Calculated properties

boron arsenide (P-6m2), sheet, 1 layer | HSE06@PBE | calculated band gap: 1.19 eV; vs experimental value: bulk BAs (zincblende, F-43m): band gap 1.83 eV (single crystal, UV-Vis transmission)
(11-20)-oriented Ga₂NAs surface (R3m), 7.2 Å film | PBE+D3(BJ) | calculated band gap: 0.54 eV
(001)-oriented diamond-cubic germanium surface (Fd-3m), 7.1 Å film, hydrogen-capped | PBE0@PBE | calculated band gap: 3.06 eV
galena (PbS) (Fm-3m), (001) surface, 18.0 Å film | HSE06 hybrid DFT | calculated band gap: 1.69 eV; vs experimental value: bulk PbS (cubic, Fm-3m): band gap 0.41 eV (298 K)
CdSe, (10-10) film, about 15 Å thick, with Te for the outermost Se | PBE+D3(BJ) | calculated band gap: 0.69 eV
(110)-oriented zinc-blende ZnS surface, 7.6 Å film | DFT (PBE) | calculated band gap: 2.54 eV; vs experimental value: bulk ZnS (sphalerite, F-43m): band gap 3.6 eV
HfZrGe₂O₈ (Pm) | HSE06@PBE | calculated band gap: 5.45 eV
BaThTe4 (C2/m), (110) surface, 11.4 Å film | DFT (PBEsol) | calculated band gap: 1.16 eV
cubic BaTiO3 (Pm-3m) | rSCAN | calculated band gap: 2.11 eV; vs experimental value: band gap 3.41 eV (thermal gap from high-temperature equilibrium conductivity (above 600 C), conductivity minimum vs PO2)
(110)-oriented Sc₂InN₃ surface (I4/mmm), 4.5 Å film | LDA (VWN) | calculated band gap: 1.09 eV
Na₄SrCaV₈O₂₄ (P422) | r²SCAN+rVV10 | calculated band gap: 3.18 eV
(010)-oriented Cd₂Zn₂Se₃Te surface (Cm), 8.4 Å film | PBE0@PBE | calculated band gap: 3.14 eV